Computed values

DFT (r2SCAN) run on AsNb3Te3 (P63/m) finished: formation energy per atom = -0.64 eV per atom
r²SCAN+rVV10 run on triclinic HfZrO4 (101) [baddeleyite (-101)] with a HoS (100) overlayer finished: smallest cross-interface atomic separation = 2.16 Å, interfacial dipole = -0.235 eV
r²SCAN+rVV10 with HSE06 band edges run on ε-GaSe (0001) covered by Cu (111), coincidence cell 2 (remark: this method failed a lab check: a barrier's change between two metals on one substrate) finished: electron Schottky barrier = 0.435 eV, hole Schottky barrier = 1.35 eV [lab value: Cu on GaSe: Schottky barrier for holes = 0.68 eV (single crystal, internal photoemission)]
r²SCAN+rVV10 run on BeO (10-10) with a ZnCN2 (100) overlayer finished: interfacial work of separation = 0.691 J/m2, smallest cross-interface atomic separation = 1.85 Å, interfacial dipole = -0.00645 eV
r²SCAN+rVV10 run on CdTe (110) with a Tl (0001) overlayer, coincidence cell 3 finished: smallest cross-interface atomic separation = 3.03 Å, interfacial dipole = -0.932 eV
r²SCAN+rVV10 with HSE06 band edges run on Fm-3m RbI(100) on F-43m InP(100), fit 2 finished: VBO (RbI − InP) = -1.92 eV, CBO (RbI − InP) = 1.30 eV
r²SCAN+rVV10 run on ScSi (010) with a HoRh (111) overlayer finished: interfacial work of separation = 3.05 J/m2, smallest cross-interface atomic separation = 2.31 Å, ΔΦ (HoRh relative to ScSi) = 1.32 eV
r²SCAN+rVV10 run on TaSb2 (10-1) with a CuAu3 (111) overlayer finished: interfacial work of separation = 1.33 J/m2, smallest cross-interface atomic separation = 2.57 Å, ΔΦ (CuAu3 relative to TaSb2) = 0.419 eV
r²SCAN+rVV10 run on GaAs (100) with an OsP2 (101) overlayer finished: smallest cross-interface atomic separation = 2.22 Å
r²SCAN+rVV10 with HSE06 band edges run on Fm-3m Li2Se(111) on F-43m InP(111)B, fit 2 finished: VBO (Li2Se − InP) = -1.69 eV, CBO (Li2Se − InP) = 0.605 eV
an estimate of the branch point (r²SCAN) run on AlAs3Ca3 (Pnma) finished: branch-point energy relative to the valence band maximum = 0.52 eV
r²SCAN+rVV10 run on hexagonal GaN (11-20) with an Al (110) overlayer, coincidence cell 2 finished: smallest cross-interface atomic separation = 1.87 Å, interfacial dipole = -0.393 eV
HSE06 + SOC run on Hg0.3125Mg0.6875S/MgS on Hg0.3125Mg0.6875S(001) finished: CBO (MgS − Hg0.3125Mg0.6875S) = 1.18 eV, VBO (Hg0.3125Mg0.6875S − MgS) = 0.652 eV, calculated energy gap of Hg0.3125Mg0.6875S = 2.61 eV, calculated energy gap of MgS = 4.44 eV
r²SCAN+rVV10 run on Cu (111) with a MnAs (10-10) overlayer, coincidence cell 2 finished: interfacial work of separation = 2.05 J/m2, smallest cross-interface atomic separation = 2.32 Å, ΔΦ (MnAs relative to Cu) = 0.0348 eV
DFT (r2SCAN) run on GeLiSe2 (P-1) finished: Wulff-averaged surface energy = 0.22 J/m2, proportion of the equilibrium particle surface occupied by the dominant facet type = 40 %, flatness of the Wulff polyhedron = 1.45, crystal elongation from the Wulff construction = 1.76, sphericity of the Wulff shape = 0.79, energy of formation for a particle 5 nanometres in size = -0.691 eV per atom
r²SCAN+rVV10 with HSE06 band edges run on LiAlSi (110)/RbHoSe2 (10-14) junction (remark: 4f levels left out) finished: VBO (LiAlSi − RbHoSe2) = 1.53 eV, CBO (LiAlSi − RbHoSe2) = -0.571 eV
DFT (r2SCAN) run on theta-NTa finished: formation energy per atom = -1.34 eV per atom [lab value: NTa (hexagonal): formation enthalpy = -251 kJ/mol, or -1.3 eV/atom (298 K)]
DFT (r2SCAN) run on CHfZr (C2/m) finished: D_calc = 9.27 g/cm³, E_hull (compound itself excluded from the hull) = 41 meV atom⁻¹, atomization energy per atom = 7.28 eV per atom, density of states at the Fermi energy = 0.58 per eV per atom
r²SCAN+rVV10 run on vertical MoSe2/PtTeSe heterostructure of monolayers finished: areal binding energy = 16.3 meV/Å^2, interlayer spacing = 3.47 Å, interfacial dipole = -0.122 eV
DFT (r2SCAN) run on AlEr2Ni2 (Immm) finished: energy released on reaction with solid magnesium = 0.04 eV per Mg atom, mass of Mg taken up in step 1 relative to initial sample mass = 5.1 %
hybrid DFT (HSE06) run on Zn5Se4S (R3m) finished: electron complexity factor (HSE06) = 0.9, effective mass m* of electrons along the axis of smallest mass from the HSE06 hybrid functional = 0.16 m_0, HSE06 electron effective mass along the heaviest direction = 0.16 m_0, smallest HSE06-calculated vertical energy difference between the electron band and the next band near the CB edge = 0.99 eV, assured electron Fermi-surface complexity factor Nv*K* at the HSE06 level = 0.9, assured HSE06 electron DOS effective mass = 0.15 m_0
DFT (r2SCAN) run on Sb on InGaP2(001) finished: interfacial energy γ = 0.564 J/m2
DFT (r2SCAN) run on Ba2NbO6Y (Fm-3m) finished: D_calc = 6.06 g/cm³, E_hull (compound itself excluded from the hull) = -68 meV atom⁻¹, atomization energy per atom = 6.56 eV per atom [lab value: density = 6.11 g/cm³]
r²SCAN+rVV10 run on BeO (10-10) with a Nb (110) overlayer, coincidence cell 2 finished: smallest cross-interface atomic separation = 2.38 Å, interfacial dipole = 1.21 eV
r²SCAN+rVV10 run on CrMgO4 (Cmcm) finished: volume = 11.8 Å³/atom [lab value: volume = 11.78 Å³/atom (diffraction)]
r²SCAN+rVV10 run on CaF2 (110) covered by W (110) finished: interfacial separation = 2.29 Å
r²SCAN+rVV10 run on ZnGeP2 (110) with a TaAs2 (100) overlayer (remark: this method failed a lab check: work of separation) finished: interfacial work of separation = 1.44 J/m2
r²SCAN+rVV10 run on Xe (111) with a hexagonal Si3N4 (10-10) overlayer finished: interfacial work of separation = 0.204 J/m2, smallest cross-interface atomic separation = 3.66 Å, interfacial dipole = 0.236 eV
r²SCAN+rVV10 run on Fm-3m YSe(100) on P63mc BeO(11-20) (remark: this method failed a lab check: work of separation) finished: interfacial work of separation = 0.357 J/m2
r²SCAN+rVV10 run on Mo2C (111) covered by Pd (001) finished: interfacial work of separation = 4.04 J/m2, work of adhesion Wad (at most 2γ_metal) = 4.04 J/m2, wetting angle θ = 22.0 °, interfacial separation = 1.39 Å
r²SCAN+rVV10 run on Ba3P4 (010) with a PbI2 (0001) [4H polytype] overlayer finished: interfacial work of separation = 0.477 J/m2, smallest cross-interface atomic separation = 2.67 Å, interfacial dipole = 1.38 eV
r²SCAN+rVV10 run on TeO2 (100) with a Cu (111) overlayer (remark: this method failed a lab check: work of separation) finished: interfacial work of separation = 0.606 J/m2